| formula | symmetry | system | experiment | method | result |
|---|---|---|---|---|---|
| Mg$_2$Ni$_3$Al intermetallic | P6$_3$/mmc, hexagonal | - | - | DFT (r2SCAN) | ε′(633 nm) -8.9; imaginary part of the dielectric constant at a wavelength of 633 nm 17 |
| YNiIrGe$_2$ (yttrium nickel iridium germanide) | P4/nmm, tetragonal | - | - | DFT (r2SCAN) | ε$_2$ at 0.5 eV excluding the intraband (Drude) term 68; ε$_2$ at 0.75 eV excluding the intraband (Drude) term 39; ε$_2$ at 1 eV excluding the intraband (Drude) term 23; ε$_2$ at 1.25 eV excluding the intraband (Drude) term 17; ε$_2$ at 1.5 eV excluding the intraband (Drude) term 15; ε$_2$ at 2 eV excluding the intraband (Drude) term 18 |
| ZnBeTe2 | I-42d | - | - | r2SCAN+rVV10 | ab-plane hole mass 0.46 mₑ; m$_h$* along c 0.46 mₑ |
| Eu5Cr2O12 | C2/m | - | - | DFT (r2SCAN) | plasma frequency ω$_p$ 0.53 eV; RMS Fermi velocity 0.74 ×10⁵ m/s; ρλ 145 ×10⁻¹⁶ Ω m²; smallest principal plasma frequency 0.19 eV; maximum plasma energy ħω_p 0.64 eV; best-axis ρλ 99.6 ×10⁻¹⁶ Ω m² |
| SrAu$_2$ZnSi (strontium gold zinc silicide) | I$\bar{4}$m2, tetragonal | - | - | DFT (r2SCAN) | shear modulus 21.5 GPa; Young's modulus 59.2 GPa; Poisson's ratio (μ) 0.38; crystal density 9.15 g/cm^3; bulk modulus under hydrostatic loading 81.9 GPa; universal anisotropy index A^U 3.2 |
| La$_2$MgPt$_4$Sb$_3$ (lanthanum magnesium platinum antimonide) | P$\bar{4}$m2, tetragonal | 121Sb Mössbauer resonance | - | DFT (r2SCAN) | mean IS (vs. InSb) 2.17 mm/s |
| rhombohedral RbK₂(CO₃)₂ | R-3m | - | - | DFT (r2SCAN) | ε′(633 nm) 0.94; imaginary part of the dielectric constant at a wavelength of 633 nm 0.85 |
| Pd6Ag3Ga | P21/m | - | - | DFT (r2SCAN) | cell volume per atom 15.5 A^3/atom |
| Sr$_5$Mn$_4$O$_{10}$(CO$_3$) | Pm, monoclinic | - | - | r2SCAN+U | cell volume per atom 12.8 A^3/atom |
| TiO$_2$-II | - | - | TiO2 (I41/amd): quadrupole coupling 4.79 MHz (for Ti, for ⁴⁹Ti, at room temperature, by nuclear magnetic resonance, on a powder); TiO2 (P42/mnm): field gradient asymmetry 0.19 (for Ti, at room temperature, by nuclear magnetic resonance, on a powder) | DFT (r2SCAN) | principal EFG component V$_{zz}$ at the Ti site 2.93 ×10²¹ V/m²; Ti quadrupolar asymmetry parameter η$_Q$ 0.30; modulus of the titanium nuclear quadrupole coupling e²Qq/h 17.5 MHz; position of the highest-frequency peak in the titanium NQR spectrum 3.72 MHz; principal EFG component V$_{zz}$ at the O site -2.96 ×10²¹ V/m²; O quadrupolar asymmetry parameter η$_Q$ 0.56 |
| Fe$_5$Co intermetallic | Cmmm, orthorhombic | - | - | DFT (r2SCAN) | formation energy per atom -0.09 eV atom⁻¹ |
| Ba$_2$AuZrS$_5$ (barium gold zirconium sulfide) | Cmc2$_1$, orthorhombic | - | - | r2SCAN+rVV10 | bulk modulus B 50 GPa |
| Mg$_2$RhAu$_5$ intermetallic | Pbam, orthorhombic | - | - | DFT (r2SCAN) | density of states at the Fermi level with spin-orbit coupling 0.19 per eV per atom |
| K$_2$LiInMo$_3$O$_{12}$ | P2$_1$, monoclinic | - | - | DFT (r2SCAN) | b-axis hole effective mass 14 mₑ; valence-band hole effective mass at an angle of 2° to a 20 mₑ |
| Ti$_2$O(PO$_4$)$_2$ | P$\bar{1}$, triclinic | - | - | DFT (r2SCAN) | electron effective mass for density of states calculations 14 mₑ; effective conduction band density of states (300 K) 1.2e+21 cm^-3; energy difference between the first and second conduction bands 0.00 eV; m$_h$* 11 mₑ; hole density-of-states effective mass 11 mₑ; valence band effective density of states N$_v$ at 300 K 8.8e+20 cm^-3 |
| KNd2NbO6 | C2/m | - | - | DFT (r2SCAN) | elastic tensor component C$_{11}$ 214 GPa; elastic tensor component C$_{12}$ 52.2 GPa; elastic tensor component C$_{13}$ 67.8 GPa; elastic tensor component C$_{22}$ 229 GPa; elastic tensor component C$_{23}$ 64.7 GPa; elastic tensor component C$_{33}$ 171 GPa |
| BaAlBi2 | Cmcm | - | - | r2SCAN+rVV10 | shortest Al–Bi distance 2.78 Å; shortest Ba–Bi distance 3.64 Å |
| CsNa2SbBr6 | R3 | - | - | r2SCAN+rVV10 | band center ε_4p − E$_{VBM}$ of occupied Br states -1.56 eV |
| MgV2Ir3 | P4/mmm | - | - | DFT (r2SCAN) | average spin moment m$_s$ per V site including the moments it induces 0.84 Bohr magnetons |
| Cs3VO3Se | P21/m | - | - | r2SCAN+rVV10 | bulk modulus divided by modulus of rigidity 1.91; longitudinal elastic wave velocity (v$_l$) 3.11 km/s; transverse sound velocity 1.72 km/s; Debye velocity 1.92 km/s; Debye temperature θ$_D$ 192 K; minimum lattice thermal conductivity 0.41 W/m-K |
| SrVHTeO$_6$ | P2$_1$/c, monoclinic | - | - | hybrid DFT (HSE06) | calculated direct gap E$_g$^dir 4.70 eV; calculated SOC-corrected band gap 4.65 eV; calculated min. direct gap (incl. SOC) 4.67 eV |
| RbCaYCl$_6$ (rubidium calcium yttrium chloride) | P$\bar{3}$1c, trigonal | - | - | r2SCAN+rVV10 | electron effective mass in the ab plane 5.4 mₑ; electron m* (∥ c) 20 mₑ |
| GaSnSbO$_6$ | P$\bar{3}$1c, trigonal | 121Sb Mössbauer resonance | - | DFT (r2SCAN) | δ(Sb) relative to InSb 8.29 mm/s; antimony nuclear quadrupole coupling e²Qq -1.51 mm/s; principal EFG component V$_{zz}$ at the Sb site 3.44 ×10²¹ V/m²; Sb quadrupolar asymmetry parameter η$_Q$ 0.00 |
| Y$_3$TiNi$_8$ intermetallic | R3m, rhombohedral | - | - | DFT (r2SCAN) | bare conduction-electron plasma energy E$_p$ 2.45 eV; smallest eigenvalue of the unscreened plasma frequency tensor 2.16 eV; lowest volume plasmon energy E$_p$ 9.68 eV; negative of the ratio of the real to the imaginary part of the permittivity at 633 nm 0.46; solar absorptance α$_s$ (opaque) 35 %; visible light transmittance of a 10 nm film 22 % |